Computed values

Task: estimate the evGW0@r²SCAN result for scheelite-type calcium molybdate (space group I41/a) (+4.5% shear, axes [110] and [001]).
Answer: theoretical lowest direct bandgap 6.090 eV
In the lab, unstrained CaMoO4 (I41/a) shows a band gap of 3.87 eV (powder, optical band gap).

Task: estimate the HSE result for MnSnS4 (space group P2/m) (spins ferromagnetic).
Answer: total magnetic moment per atom 0.5 μB/atom